When Cs<sub>2</sub>CaSnI<sub>6</sub> in P2<sub>1</sub>/c is calculated with r²SCAN+rVV10, the calculated energy band gap is 1.5 eV.
When Sr<sub>4</sub>Ti<sub>3</sub>GeO<sub>12</sub> in P4/mmm is calculated with G0W0 with spin-orbit coupling, the calculated energy band gap is 3.8 eV.
We ran r²SCANh on PbTi<sub>2</sub>O<sub>5</sub> in Pnma (without spin polarization) and found that its calculated energy band gap is 3.5 eV.
When CsRbS<sub>4</sub> in I-42d is calculated with HSE, the calculated energy band gap is 2.9 eV.
We ran TASK on NaAg<sub>3</sub>Ta<sub>4</sub>O<sub>12</sub> in R3c and found that its calculated energy band gap is 2.9 eV.
We ran HSE on Li<sub>2</sub>TiBr<sub>2</sub>Cl<sub>4</sub> in P4<sub>2</sub>/mnm and found that its calculated energy band gap is 2.7 eV.
We ran HSE on Si<sub>7</sub>C<sub>7</sub>F in P-3m1 and found that its calculated energy band gap is 2.2 eV.
When B<sub>7</sub>O<sub>2</sub>N<sub>5</sub>F<sub>2</sub> in P2<sub>1</sub> is calculated with DD-r²SCANH, the calculated energy band gap is 7.9 eV.
We ran HSE on Cu<sub>5</sub>AuGa<sub>2</sub>Al<sub>4</sub>O<sub>12</sub> in P2/m and found that its calculated energy band gap is 2.9 eV.
When CuScTe<sub>2</sub> in P3m1 is calculated with HSE, the calculated energy band gap is 0.8 eV.
In experiments on GeO2 (rutile, P42/mnm), the band gap is 4.68 eV (10 K, optical absorption). When GeO<sub>2</sub> in I4/m is calculated with HSE, the calculated energy band gap is 4.2 eV.
We ran HSE on PbLa31O32Se8S16 in Pmm2 and found that its calculated energy band gap is 0.9 eV.
We ran r²SCAN on Y<sub>3</sub>NiSn<sub>3</sub> in C2/m and found that its calculated energy band gap is 0.0 eV.
When TiTaSe4 in P2/m is calculated with rev-vdW-DF2, the calculated energy band gap is 0.0 eV.
When Zn<sub>2</sub>W<sub>3</sub>O<sub>8</sub> in P6<sub>3</sub>mc is calculated with r²SCAN, the calculated energy band gap is 2.1 eV.
We ran HSE on TaNb<sub>2</sub>O<sub>4</sub>(PO<sub>4</sub>)<sub>2</sub>F in P2<sub>1</sub>/c and found that its calculated energy band gap is 4.3 eV.
When Ba2MgGe2O7 in P-421m is calculated with HSE, the calculated energy band gap is 5.5 eV.
When AgMg<sub>3</sub>Pd(PO<sub>4</sub>)<sub>3</sub> in C2/c is calculated with G0W0 with spin-orbit coupling, the calculated energy band gap is 3.8 eV.
We ran GGA-PBEsol on TiGe in Pnma and found that its calculated energy band gap is 0.0 eV.
We ran r²SCAN on Ru<sub>2</sub>PtZn<sub>2</sub>Ga<sub>4</sub> in I4/mmm and found that its calculated energy band gap is 0.0 eV.
When Cd<sub>14</sub>SnTe<sub>16</sub> in Cm is calculated with r²SCAN+rVV10, the calculated energy band gap is 0.6 eV.
Measurements on TiB2 (P6/mmm) find a band gap of 0 eV (a metal, no gap). When TiB<sub>2</sub> in I4<sub>1</sub>/amd is calculated with r²SCAN, the calculated energy band gap is 0.0 eV.
We ran HSE on Ca<sub>2</sub>TiO<sub>4</sub> in Fd-3m and found that its calculated energy band gap is 5.7 eV.
When SnB<sub>2</sub>O<sub>4</sub> in Pbcn is calculated with HSE, the calculated energy band gap is 3.3 eV.
We ran HSE on Ag5Pd2In5(SO4)12 in P2/m and found that its calculated energy band gap is 1.0 eV.
When BaLa3S4 in P63/mmc is calculated with HSE, the calculated energy band gap is 0.0 eV.
When Cs<sub>3</sub>Na<sub>2</sub>CuAs<sub>2</sub> in P6<sub>3</sub>/mmc is calculated with HSE, the calculated energy band gap is 1.0 eV.
We ran HSE on Nd<sub>3</sub>PmPa<sub>4</sub>O<sub>16</sub> in P-4m2 (remark: 4f levels left out) and found that its calculated energy band gap is 4.4 eV.
When BaZn(O2)2 in I-42d is calculated with HSE, the calculated energy band gap is 4.6 eV.
When SrCaSiO4 in P21/c is calculated with HSE, the calculated energy band gap is 6.3 eV.
We ran HSE on GeSi<sub>2</sub> in Imma and found that its calculated energy band gap is 1.0 eV.
When Ra<sub>2</sub>P<sub>2</sub>S<sub>6</sub> in P-1 (without spin polarization) is calculated with r²SCAN+rVV10, the calculated energy band gap is 3.0 eV.